Computed values

| compound | space group | case | functional | remark | result | lab value |
|---|---|---|---|---|---|---|
| Ni5Co2SiGe3 | P3m1 | - | MACE-MPA-0 (machine-learned potential) | - | average volume per atom 12 Å^3/atom | - |
| Co₂Ni₇ intermetallic | P3̄1m | - | PBEsol | - | magnetic moment 0.9 Bohr magnetons per atom | - |
| scheelite hafnium germanate | - | +2.25% shear strain between [110] and [001] | r²SCAN | - | calculated lowest direct band-gap energy E_dir 5.052 eV | - |
| C₃H₂₀N₄Se₁₀ | Fmm2 | - | r²SCAN+rVV10 | doubtful | directionally averaged hole effective mass (harmonic mean) 3.823 mₑ | - |
| C₂₀H₁₂N₄S₄ | C2/c | - | r²SCAN+D3(BJ) | - | shear modulus (VRH average) 6.44 GPa; Young's modulus (Voigt–Reuss–Hill average) 16.56 GPa; ν (Hill average) 0.286 | - |
| CrPt₁₂Zn₃ intermetallic | P4/mmm | -1% biaxial strain in the (001) plane | r²SCAN | - | length of lattice vector a 3.856 angstrom; c 15.76 angstrom; theoretical density 18.35 g/cc; average nearest-neighbor distance ⟨d_NN⟩ 2.727 angstrom; min. Zn–1NN distance 2.727 angstrom; maximum first-shell bond length around zinc 2.788 angstrom | - |
| GdMn₂Si₂ (gadolinium manganese silicide) | I4/mmm | -0.8% biaxial strain in the (001) plane | optPBE-vdW | - | magnetic moment 2.1 Bohr magnetons per atom | unstrained GdMn2Si2 (ThCr2Si2 type, I4/mmm): saturation moment per atom = 0.874 μB (powder, 4.2 K, at 20 kOe, Faraday method) |
| NbWS₅ (niobium tungsten sulfide) | P2₁/m | - | r²SCAN+rVV10 | - | near-Fermi-level density of states (DOS, window half-width ≈ 0.4 eV) 0.142 states/eV per atom | - |
| boron nitride | P4₂/mnm | - | HSE06 | - | average volume per atom 6 Å^3/atom | BN (F-43m): volume = 5.91 Å³/atom (diffraction) |
| HgBiAsSe | R3m | - | rMGGAC | - | m_e* 0.44 mₑ | - |
| CaIn₃ intermetallic | Pm3̄m | - | r²SCAN | - | formation energy from the elements -0.4 eV atom⁻¹ | - |
| ThMn2Si2 | I4/mmm | spins 120° spiral | PBEsol | - | calculated E_g 0.0 eV | - |
| Mg₃Y₂Co₂ intermetallic | Cmmm | - | LDA | - | near-Fermi-level density of states (DOS, window half-width ≈ 0.2 eV) 0.814 states/eV per atom | - |
| FePd₆Sb (iron palladium antimonide) | P4/mmm | - | PBEsol | - | average volume per atom 15 Å^3/atom | - |
| C₁₂H₉NOS₂ | P2₁/c | at 1 GPa | HISS | - | calculated lowest direct band-gap energy E_dir 3.828 eV; directionally averaged hole effective mass (harmonic mean) 1.630 mₑ | - |
| In₄NP₂As | Pm | - | GFN1-xTB (tight binding) | - | lowest ω_opt(Γ) (< 0 if imaginary) 27.41 1/cm | - |
| UAsS | P4/nmm | - | HSE06 | - | magnetic moment 0.9 Bohr magnetons per atom | saturation moment per atom = 0.39 μB (4.2 K, spontaneous moment from easy-axis magnetisation) |
| Mo₂Ru₃ intermetallic | P3m1 | +1.5% uniaxial strain along [0001] | PET-OMAD-S (machine-learned potential) | - | average volume per atom 14 Å^3/atom | - |
| PdSnTeSe₃ | P2₁ | - | HSE06 | - | calculated lowest direct band-gap energy E_dir 0.845 eV | - |
| CdMnSSe | Pmm2 | - | TM | doubtful: the gap is so narrow that the bands may be inverted | m_e* 1.45 mₑ | - |
| ordered RuSi₀.₅Ge₀.₅ | P2₁ | - | HSE06 | - | formation energy from the elements -0.6 eV atom⁻¹ | - |
| ZrPd2NiSi4 | Pm | - | r²SCAN | - | average volume per atom 15 Å^3/atom | - |
| VCo₂PdN (vanadium cobalt palladium nitride) | P4/mmm | - | PBEsol+DMFT | - | highest long-lived on-site d-electron moment in the paramagnetic (PM) phase 0.645 Bohr magnetons; maximum instantaneous local moment of a d shell 1.912 Bohr magnetons; mass enhancement m*/m 1.990 | - |
| GeBi₂S₂Te₂ | Pmm2 | at 1 GPa | r²SCAN | doubtful: the gap is so narrow that the bands may be crossed or inverted | calculated E_g 0.1 eV | - |